First-principles data

compound; space group; theory; result; lab value
Li5Ni2F12; P1; r2SCAN+U; calculated minimum direct band gap 1.36 eV; -
Rb3Au2Br; I4/mmm; HSE06; calculated minimum direct band gap 3.20 eV; -
Mg2H2O; P-3m1; HSE06; calculated minimum direct band gap 5.96 eV; -
Sr2ScNbO6; I4/m; HSE06; calculated minimum direct band gap 4.58 eV; -
CsCo2Se2; I4/mmm; r2SCAN; calculated minimum direct band gap 0.51 eV; -
BeHCl; Cmc21; HSE06; calculated minimum direct band gap 7.03 eV; -
Na2MgSi; P63/mmc; HSE06; calculated minimum direct band gap 0.59 eV; -
ScHSe; P-6m2; HSE06; calculated minimum direct band gap 1.48 eV; -
AgBiTe2; P3221; HSEsol; "calculated minimum direct band gap 0.83 eV; calculated density 8.34 g/cm^3"; "AgBiTe2 (rocksalt (B1), Fm-3m): band gap 0.3 eV; AgBiTe2 (room-temperature phase, hexagonal): density 8.3 g/cm³ (298 K, not thermodynamically stable, X-ray)"
EuBeCl4; I41/a; r2SCAN; calculated minimum direct band gap 2.21 eV; -
CuAuBr4; P42/m; HSE06; calculated minimum direct band gap 1.33 eV; -
NiMnF8; Imm2; r2SCAN+U; calculated minimum direct band gap 1.35 eV; -
Rb2W2NCl5; P4/mmm; r2SCAN+U+rVV10; calculated minimum direct band gap 1.39 eV; -
CsLaBr4; R-3m; HSEsol; "calculated minimum direct band gap 5.21 eV; calculated density 4.30 g/cm^3; E_hull (compound itself excluded from the hull) 58 meV atom⁻¹"; -
Cd2SnSe4; Imma; HSE06; calculated minimum direct band gap 0.39 eV; -
RbSb4O6I; P6/mmm; HSE06; "calculated minimum direct band gap 3.78 eV; calculated density 4.59 g/cm^3; E_hull (compound itself excluded from the hull) 24 meV atom⁻¹"; -
CsBaBr3; Cmcm; HSEsol; "calculated minimum direct band gap 5.63 eV; calculated density 4.02 g/cm^3; E_hull (compound itself excluded from the hull) 41 meV atom⁻¹"; CsBaBr3 (phase not stated): density 3.8 g/cm³ (single crystal, Eu-doped)
TlYCl2F2; P4/mmm; r2SCAN; calculated minimum direct band gap 4.55 eV; -
RbGeCl3; R3c; HSE06; calculated minimum direct band gap 2.70 eV; RbGeCl3 (P21/m): optical gap 3.9 eV (powder, UV-visible absorption edge)
CuMn2InTe4; I-42m; HSE06; calculated minimum direct band gap 1.87 eV; -
Mn2(NH3)S2; P21/m; r2SCAN; calculated minimum direct band gap 2.40 eV; -
CaCu2S2; I41/amd; HSE06; "calculated minimum direct band gap 2.80 eV; calculated density 3.82 g/cm^3; E_hull (compound itself excluded from the hull) 40 meV atom⁻¹"; -
KNa2BP2; I4/mmm; HSE06; calculated minimum direct band gap 2.47 eV; -
α-NaS; -; HSE06; "calculated minimum direct band gap 2.88 eV; calculated density 2.02 g/cm^3; E_hull (compound itself excluded from the hull) -15 meV atom⁻¹"; density 2.01 g/cm³ (α, Na2O2 type)
Cu2MgO4; I41/a; r2SCAN; calculated minimum direct band gap 1.00 eV; -
Sr2Co2O5; Cc; r2SCAN; calculated minimum direct band gap 0.67 eV; -
FrLaS2; R-3m; HSE06; calculated minimum direct band gap 3.45 eV; -
CaSnTeO6; P312; HSE06; calculated minimum direct band gap 4.84 eV; -
Cs2HfF6; P-3m1; r2SCAN; calculated minimum direct band gap 8.29 eV; -
Rb2TeI4Cl2; I4/mmm; r2SCAN; calculated minimum direct band gap 2.09 eV; -
Tl2SnF6; P-3m1; HSE06; calculated minimum direct band gap 5.44 eV; -
LuCu3Se3; P-31m; HSE06; calculated minimum direct band gap 1.94 eV; -